Calculated properties

Tl2W2O7 [Amm2]
functional: DFT-HSE06
calculated Eg (direct): 2.50 eV

CsKSnClF3 [C2/m]
functional: DFT-HSE06
calculated Eg (direct): 4.97 eV

TlHS [Pmc21]
functional: vdW-DF-cx
calculated Eg (direct): 1.16 eV

Na2TiO3 [P-1]
functional: DFT-HSE06
calculated Eg (direct): 5.07 eV
theoretical density: 3.59 g cm⁻³
lab value: Na2TiO3 (phase not stated): density 3.19 g/cm³

RbNaSnO3 [C2/c]
functional: DFT-HSE06
calculated Eg (direct): 3.79 eV

Be2SiSe4 [I-4]
functional: DFT-HSE06
calculated Eg (direct): 2.89 eV

BiTaO4 [P21/c]
functional: DFT-r2SCAN
calculated Eg (direct): 3.47 eV
lab value: BiTaO4 (P-1): band gap 3.06 eV (powder, UV-vis diffuse reflectance)

K2BaTa2O7 [I4/mmm]
functional: DFT-HSE06
calculated Eg (direct): 3.93 eV
calculated Eg (with SOC): 3.57 eV

MgI2·2H2O [C2/m]
functional: DFT-HSE06
calculated Eg (direct): 4.94 eV

LaAsTe [Pnma]
functional: DFT-HSE06
calculated Eg (direct): 0.46 eV
calculated Eg (with SOC): 0.38 eV

BiRhS [P213]
functional: DFT-HSE06
calculated Eg (direct): 1.32 eV

SrP [P-62m]
functional: DFT-HSE06
calculated Eg (direct): 1.86 eV